TaW3 (R-3m); PBE; calculated band gap: 0.0 eV
SrZn2 (Cmmm); SCAN; calculated band gap: 0.0 eV
AgMgHBr2 (P2/m); PBEsol; calculated band gap: 2.2 eV
Zn2SbTaAs4 (Pmm2); HSE06; calculated band gap: 0.0 eV
Pb2PTaO6 (Amm2); HSE06@PBE; calculated band gap: 2.2 eV
PF5 (pentafluorophosphorane) (P63/mmc), at the lattice parameters of AsF5; HSE06@PBE; calculated band gap: 10.0 eV
Cd2ZnS2Se (Imm2), -3.6% uniaxial strain along [010]; PBE; calculated band gap: 1.1 eV
ZrCl4 (zirconium chloride) (P2/c), sheared by +1.2% between the [001] and [010] axes; HSE06; calculated band gap: 4.8 eV
ilmenite nickel titanium trioxide, +2.4% biaxial strain in (0001), no Poisson relaxation; PBE; calculated band gap: 1.1 eV
ordered Mg0.5Zn0.5O (P3m1); LDA; calculated band gap: 1.6 eV [experimental value: Mg0.5Zn0.5O (alloy, P63mc): band gap 4.5 eV (film)]
ZrS2, sheet, +0.75% uniaxial strain along a shortest lattice vector; GFN1-xTB (tight binding); calculated band gap: 1.1 eV
ScTaInC (P-6m2), ordering with P-6m2 symmetry, 33% of pairs unlike; SCAN; calculated band gap: 0.0 eV